LaPO4 (space group P21/c)
functional: DFT (r2SCAN)
cohesive energy: 6.40 eV per atom

NaH3Se2O6 (space group P21/c), on the r2SCAN structure
functional: mTASK
calculated band gap: 5.79 eV
measured: optical gap 4.95 eV (α, single crystal, 293 K, optical absorption edge)

beta-RuP4 (space group P-1, #2)
functional: HSEsol
volume: 15.1 Å³/atom
measured: volume 15.44 Å³/atom (diffraction)

RbInS2 (space group C2/c)
functional: DFT-PBE
calculated least direct gap: 2.08 eV

rock-salt LiBr (space group Fm-3m), on the r2SCAN structure
functional: DFT-PBEsol
remark: on the structure from r²SCAN
electronic permittivity: 3.50
measured: electronic permittivity 3.2 (from n squared)

cubic Tl3VS4 (space group I-43m, #217)
functional: PBE+U
volume: 28.4 Å³/atom
measured: volume 26.41 Å³/atom (diffraction)

Si
functional: B3LYP
elastic constant C33: 163 GPa
elastic constant C44: 82.9 GPa
elastic constant C66: 82.9 GPa
measured: C33 165.7 GPa (single crystal, literature standard; sample axes, axes 1 and 2 not cube axes), C44 79.57 GPa (single crystal, 298 K)

tetragonal CaWO4, on the r2SCAN structure
functional: hybrid DFT (HSE06)
remark: on the structure from r²SCAN, of the electrons alone, at long wavelengths
refractive index: 1.86
birefringence: 0.0110
measured: refractive index 1.92 (tetragonal, anisotropic), size of the birefringence 0.016 (scheelite, at 589 nm, natural)

rhombohedral NaInSe2 (space group R-3m, #166), on the r2SCAN structure
functional: r2SCANh
calculated band gap: 2.00 eV

sillenite-type Bi12SiO20
functional: vdW-DF2
volume: 17.5 Å³/atom
measured: volume 15.63 Å³/atom (diffraction)

perovskite KMgF3 (space group Pm-3m)
functional: r2SCAN+D4
formation energy: -3.60 eV/atom

Y2C electride (space group R-3m, #166)
functional: vdW-DF-cx
volume: 22.5 Å³/atom
measured: volume 22.71 Å³/atom (diffraction)

CsCdAuS2 (space group Cmme), on the r2SCAN+rVV10 structure
functional: G₀W₀@HSE06
calculated band gap: 3.81 eV
measured: CsCdAuS2 (phase not stated): band gap 3.0 eV

Ba3Sr2Ti5O15 (space group C2/m)
functional: DFT (r2SCAN)
formation energy: -3.39 eV/atom

Th3P4-type Nd3Te4
functional: SCAN
formation energy: -1.58 eV/atom

monoclinic NaV2O4 (space group C2/c, #15)
functional: rev-vdW-DF2
lattice constant a: 11.930 Å
lattice constant b: 5.603 Å
lattice constant c: 4.886 Å
cell angle β: 105.92 degrees